Simulation summary

[HSE06+D3] γ-Si3N4 in Fd-3m: heat of formation = -1.2 eV/atom; vs experiment: formation enthalpy = -776 kJ/mol (powder, oxide melt drop solution calorimetry)
[SCAN] GeNa₂S₄Sr in R3c, #161: heat of formation = -1.4 eV/atom
[LAK] Ag₈GeS₆ in Pna2₁, #33: heat of formation = -0.3 eV/atom; vs experiment: formation enthalpy = -310 kJ/mol (298 K, EMF)
[DFT (PBEsol)] AlB2-type TaB2 in P6/mmm: heat of formation = -0.7 eV/atom; vs experiment: formation enthalpy = -50 kcal/mol (298 K)
[optB86b-vdW] Heusler Ru2MnGa in Fm-3m: heat of formation = -0.2 eV/atom
[RPBE] L12 Rh₃Sc: heat of formation = -0.6 eV/atom; vs experiment: formation enthalpy = -0.536 eV per atom (give or take 0.015, by direct synthesis calorimetry)
[PBE0] lutetium nickel borocarbide (LuNi₂B₂C) in I4/mmm, #139: heat of formation = -0.5 eV/atom
[PET-OMATPES (a learned potential that was trained on r2SCAN), at its own relaxed structure and not DFT's] cubic Laves phase Ir₂Sc: heat of formation = -0.8 eV/atom; vs experiment: formation enthalpy = -198.9 kJ/mol (powder, direct synthesis calorimetry)
[BLYP] Ba₃ClInS₄ in I4/mcm, #140: heat of formation = -1.9 eV/atom
[LAK] antifluorite Li2Se in Fm-3m: heat of formation = -1.4 eV/atom; vs experiment: formation enthalpy = -434.1 kJ/mol (298.15 K)
[BLYP] B2 nickel monoaluminide in Pm-3m, #221: heat of formation = -0.6 eV/atom; vs experiment: formation enthalpy = -28.3 kcal/mol (CsCl type, 298 K)
[DFT (PBE)] indium(I) bromide (InBr) in Cmcm, #63: heat of formation = -0.7 eV/atom; vs experiment: formation enthalpy = -0.908 eV/atom (298 K)
[vdW-DF3-opt2] cubic dysprosium oxide: heat of formation = -3.8 eV/atom; vs experiment: formation enthalpy = -446.8 kcal/mol (298 K)
[HSE06 hybrid DFT] RhSb3 in Im-3: heat of formation = -0.6 eV/atom; vs experiment: formation enthalpy = -135.2 kJ/mol (powder, high-temperature direct synthesis calorimetry)
[vdW-DF2] Ba₄Cl₂Ge₃S₉ in P6₃, #173: heat of formation = -1.5 eV/atom
[BLYP] calcium pyrotantalate (Ca₂Ta₂O₇) in C2, #5: heat of formation = -3.2 eV/atom
[r2SCANh] sperrylite (platinum diarsenide): heat of formation = -0.6 eV/atom; vs experiment: formation enthalpy = -175.7 kJ/mol (powder, 298 K, torsion effusion decomposition pressures)
[DFT-LDA] NiB in Cmcm: heat of formation = -0.3 eV/atom; vs experiment: formation enthalpy = -46.4 kJ/mol (orthorhombic, 298 K)
[revPBE+D3] brucite magnesium hydroxide: heat of formation = -1.7 eV/atom; vs experiment: formation enthalpy = -925.1 kJ/mol, or -1.918 eV/atom (hexagonal, 298 K)
[RPBE] BLi₂Pt₃ in P4₃32, #212: heat of formation = -0.6 eV/atom
[PBE+D3] chalcopyrite silver aluminum sulfide in I-42d, #122: heat of formation = -0.8 eV/atom
[r2SCAN+rVV10, corrected for spin-orbit coupling] B2 PtSc in Pm-3m, #221: heat of formation = -1.3 eV/atom; vs experiment: formation enthalpy = -1.086 eV/atom
[PBE+U] Ba₃O₁₃V₄ in C2/c, #15 (remark: it relaxed far from the starting structure): heat of formation = -2.9 eV/atom
[DFT (PBE)] Ni₂Sc in Fd-3m, #227: heat of formation = -0.5 eV/atom; vs experiment: formation enthalpy = -129 kJ/mol (give or take 0.024, by direct synthesis calorimetry)